DFT results

DFT-r2SCAN gives FrNa2F3 [I4/mmm] an effective mass of holes in the a–b plane of 1.4 m_e.
DFT-r2SCAN gives ScMgIrZn [F-43m] a wavelength at the reflectance minimum of 550 nm and a dip reflectance of 35 %.
DFT-r2SCAN gives Nb2O5 [P212121] an electron effective mass of 4.90 m_e. As measured, Nb2O5 (α) has an electron mass of 4 m_e (oxygen-deficient, n-type, Seebeck effect).
DFT-r2SCAN gives Er-211 (BaEr2CuO5) a cell volume per atom of 13.3 Å³ per atom. When it is measured, the volume is 13.53 Å³/atom (diffraction).
r²SCAN+rVV10 gives KCuSeBr6 [C2] an electron effective mass of 2.30 m_e.
r²SCAN+rVV10 predicts that C13H14ClN [P21] has a cell volume per atom of 9.8 Å³ per atom.
DFT-r2SCAN gives PbO2 [Pnma] an imaginary part of the interband dielectric function at 3 eV of 4.1 and an imaginary part of the interband dielectric function at 5 eV of 3.0.
r²SCAN+U+rVV10 predicts that In2CrF4 [P2/m] has a largest local spin moment inside an integration sphere of 3.16 μB.
r²SCAN + spin-orbit coupling gives Sr(NH3)2I2 [C2/m] a bandgap (r2SCAN, SOC included) of 4.21 eV.
DFT-r2SCAN predicts that PtInSb [P4/nmm] has a 5d orbital population per Pt atom (occupied states) of 9.0, a normalized first moment of the occupied Pt 5d projected density of states about EF of -3.87 eV, a 5s orbital population per In atom (occupied states) of 1.1, a normalized first moment of the occupied In 5s projected density of states about EF of -6.15 eV, a 5p orbital population per In atom (occupied states) of 2.0 and a normalized first moment of the occupied In 5p projected density of states about EF of -3.83 eV.
DFT-r2SCAN gives YFe6Sn6 [Immm] a mean Bader atomic volume of yttrium of 15.4 Å3, a mean Bader atomic volume of iron of 13.7 Å3 and a mean Bader atomic volume of tin of 21.6 Å3.
r²SCAN+rVV10 predicts that K2GdCl5 [Pnma] has a barycentre of the filled part of the Cl 3p band referenced to the valence band edge Ev of -1.11 eV.